Benchmark for Sc6OsTe2 (P-62m)

Volume: lab: 21.63 Å³/atom (diffraction) | calculated: r2SCAN 22.22 Å³/atom; r2SCAN+rVV10 21.95 Å³/atom